{"compound": "AgZnP", "space_group": "F-43m, No. 216", "method": "DFT (LDA)", "calculated energy band gap [eV]": 0.0}
{"compound": "rock-salt silver(I) bromide", "method": "HSE06@PBE", "calculated energy band gap [eV]": 1.9, "measured": "band gap 2.68 eV (indirect)"}
{"compound": "alpha-lithium metaaluminate", "space_group": "R-3m, No. 166", "system": "uniaxially strained by -4.5% along [0001]", "method": "r2SCAN+D4", "calculated energy band gap [eV]": 7.5}
{"compound": "NaNCO", "space_group": "R3m, No. 160", "method": "DFT (PBE)", "calculated energy band gap [eV]": 4.5}
{"compound": "BeZnS2", "space_group": "P3m1, No. 156", "system": "uniaxially strained by +1% along [0001]", "method": "WC", "calculated energy band gap [eV]": 2.9}
{"compound": "cubic zinc(II) selenide", "system": "uniaxially strained by -2.4% along [001]", "method": "HSE06@PBE", "calculated energy band gap [eV]": 2.3, "measured": "unstrained ZnSe (zincblende, F-43m): band gap 2.67 eV"}
{"compound": "alpha-AlF3", "space_group": "R-3c", "system": "+3% biaxial strain in the (0001) plane, other dimensions held", "method": "PBE0@PBE", "calculated energy band gap [eV]": 10.7, "measured": "unstrained AlF3 (R-3c): band gap 11.0 eV (approximate value)"}
{"compound": "In", "space_group": "I4/mmm", "system": "+1.5% biaxial strain in the (110) plane, other dimensions held", "method": "DFT (PBE)", "calculated energy band gap [eV]": 0.0, "measured": "unstrained In (I4/mmm): band gap 0 eV (a metal, no gap)"}
{"compound": "zinc-blende boron phosphide", "method": "DFT (PBEsol)", "calculated energy band gap [eV]": 1.1, "measured": "band gap 2.0 eV (adamantine, 300 K)"}
{"compound": "aluminium hydride (AlH3)", "space_group": "R-3c, No. 167", "method": "TASK", "calculated energy band gap [eV]": 4.7, "measured": "optical gap 3.72 eV (powder, UV-vis diffuse reflectance absorption edge)"}
{"compound": "oldhamite (calcium sulphide)", "method": "DFT (PBEsol)", "calculated energy band gap [eV]": 2.2, "measured": "band gap 4.43 eV (roughly, an indirect gap between Γ and X, at an unstated temperature)"}
{"compound": "beta-cristobalite SiO2", "space_group": "I-42d", "method": "GW (G0W0 from PBE)", "calculated energy band gap [eV]": 8.9, "measured": "SiO2 (amorphous, fused silica): band gap 9.0 eV (298 K)"}
{"compound": "zinc-blende indium(III) phosphide", "system": "biaxial ε_∥ = -0.5%, (001) plane", "method": "PBE0@PBE", "calculated energy band gap [eV]": 2.0, "measured": "unstrained InP (F-43m): band gap 1.35 eV (300 K)"}
{"compound": "TiRuPtSi2", "space_group": "I-4m2, No. 119", "method": "DFT (PBE)", "calculated energy band gap [eV]": 0.0}
{"compound": "Al2AsP", "space_group": "P-4m2, No. 115", "method": "B3LYP", "calculated energy band gap [eV]": 2.7}
{"compound": "TaNb2", "space_group": "I4/mmm, No. 139", "system": "cell parameters taken from TaMo2", "method": "WC", "calculated energy band gap [eV]": 0.0}
{"compound": "CrC2", "space_group": "P6_222, No. 180", "method": "DFT (PBEsol)", "calculated energy band gap [eV]": 0.0}
{"compound": "CsCl-type MgLa", "system": "uniaxially strained by +1% along [001]", "method": "DFT (PBEsol)", "calculated energy band gap [eV]": 0.0, "measured": "unstrained MgLa (Pm-3m): band gap 0 eV (a metal, no gap)"}
{"compound": "Ga3AlP4", "space_group": "P-4m2, No. 115", "method": "PBE0", "calculated energy band gap [eV]": 3.0}
{"compound": "YAuO2", "space_group": "P6_3/mmc, No. 194", "method": "GLLB-SC", "calculated energy band gap [eV]": 4.8}
{"compound": "face-centered cubic iridium", "system": "applied [001]–[110] shear of +5.4%", "method": "DFT (r2SCAN)", "calculated energy band gap [eV]": 0.0, "measured": "unstrained Ir (Fm-3m): band gap 0 eV (a metal, no gap)"}
{"compound": "W2IrCu", "space_group": "Pmm2, No. 25", "system": "cell parameters taken from W2IrPt", "method": "RPBE", "calculated energy band gap [eV]": 0.0}
{"compound": "MgCdAg2", "space_group": "P4/mmm, No. 123", "method": "DFT (PBEsol)", "calculated energy band gap [eV]": 0.0}
{"compound": "CaMgS2", "space_group": "P4/mmm, No. 123", "method": "DFT (r2SCAN)", "calculated energy band gap [eV]": 2.9}
{"compound": "A15 Mo3Ga", "method": "DFT (PBEsol)", "calculated energy band gap [eV]": 0.0, "measured": "band gap 0 eV (a metal, no gap)"}
{"compound": "ZrVN", "space_group": "P4/nmm, No. 129", "method": "DFT (PBE)", "calculated energy band gap [eV]": 0.0}
{"compound": "CdCl2-type cadmium(II) bromide", "method": "HSE06@PBE", "calculated energy band gap [eV]": 3.8, "measured": "band gap 4.47 eV"}
{"compound": "Zr2N2S", "space_group": "P-3m1", "method": "DFT (PBEsol)", "calculated energy band gap [eV]": 0.5, "measured": "Zr2N2S (P63/mmc): optical gap 2.9 eV (film, nanostructure, 99 nm, ellipsometry)"}
{"compound": "MgZnTe2", "space_group": "P3m1, No. 156", "method": "r2SCANh", "calculated energy band gap [eV]": 2.4}
{"compound": "ZnHgSeTe", "space_group": "R3m", "method": "DFT (PBEsol)", "calculated energy band gap [eV]": 0.0}
{"compound": "SiGe", "space_group": "Imm2, No. 44", "method": "r2SCAN+rVV10", "calculated energy band gap [eV]": 0.2, "measured": "Si0.5Ge0.5 (alloy, amorphous): optical gap 1.43 eV (film, hydrogenated a-Si,Ge:H, about 50 at.% Ge, magnetron sputtered, Tauc plot)"}
{"compound": "InAl2PAs2", "space_group": "P3m1", "method": "HSE06@PBE", "calculated energy band gap [eV]": 1.6}